Simulation summary

When Zr3HfSe8 in C2/c is calculated with PBEsol, the cell volume per atom is 23 Å3/atom.
Experiment gives unstrained TaKO3 (Pm-3m) a volume of 12.69 Å³/atom (298 K, diffraction). When TaKO3 in Pm-3m (+2.4% biaxial strain in the (111) plane) is calculated with r²SCAN, the cell volume per atom is 13 Å3/atom.
In the lab, YSe (Fm-3m) shows a volume of 23.76 Å³/atom (diffraction). We ran PBE on rock salt YSe and found that its cell volume per atom is 24 Å3/atom.
When SnGe3Si2N8 in Imm2 (-2% biaxial strain in the (001) plane) is calculated with PET-OMat-S (machine-learned potential), the cell volume per atom is 10 Å3/atom.